GdCr6Ge6 (P6/mmm): calculated and measured properties

Lattice constant c. Calculations give 8.326 Å with PBE+U. Measurements give 8.29 Å (polycrystal, powder X-ray diffraction).

Lattice constant a. Calculations give 5.123 Å with PBE+U. In the lab it is 5.18 Å (polycrystal, powder X-ray diffraction).